DFT results

When ordered PbS0.25Se0.5Te0.25 in P4/mmm, tetragonal (biaxially strained by +1% in the (001) plane) is calculated with AM05 (remark: doubtful: the gap is so narrow that the bands may be crossed or inverted), the calculated direct band gap is 0.142 eV.
When ScGaN2 in P2/m (+1.2% biaxial strain in the (100) plane) is calculated with RS-DDH, the calculated direct band gap is 2.200 eV.
When rubidium auride in Fm-3m, cubic is calculated with PBEsol, the calculated direct band gap is 2.088 eV.
When monoclinic arsenic(III) selenide is calculated with rVV10, the calculated direct band gap is 1.223 eV. In experiments on As2Se3 (phase not stated), the smallest direct gap is 2.0 eV (single crystal, 300 K, optical absorption).
We ran HSE06 on Be4ZnS5 in R3m, rhombohedral and found that its calculated direct band gap is 4.793 eV.
We ran HISS on chalcopyrite CuBS2 (uniaxial [110] strain of +0.5%) and found that its calculated direct band gap is 3.211 eV. In experiments on unstrained CuBS2 (I-42d), the band gap is 3.61 eV (powder, UV-Vis diffuse reflectance).
When NaGaGe in P6_3/mmc, hexagonal is calculated with TASK, the calculated direct band gap is 1.077 eV.
We ran HSE06 on ordered In0.2Al0.8Sb in R3m, rhombohedral and found that its calculated direct band gap is 1.482 eV.
We ran HSE06 on WN2 in Fd-3m and found that its calculated direct band gap is 1.431 eV.
We ran PBEsol on ordered Ga0.5Al0.5BN2 in Cm, monoclinic and found that its calculated direct band gap is 3.468 eV.
We ran mBEEF on NaBC in P-6m2 and found that its calculated direct band gap is 1.487 eV.
When β-plumbic oxide (biaxially strained by +1.2% in the (100) plane) is calculated with HSE12s, the calculated direct band gap is 0.864 eV, the strain energy per atom is 2.353 meV atom⁻¹ and the mean in-plane stress σ_∥ (positive = tensile) is 2.359 GPa.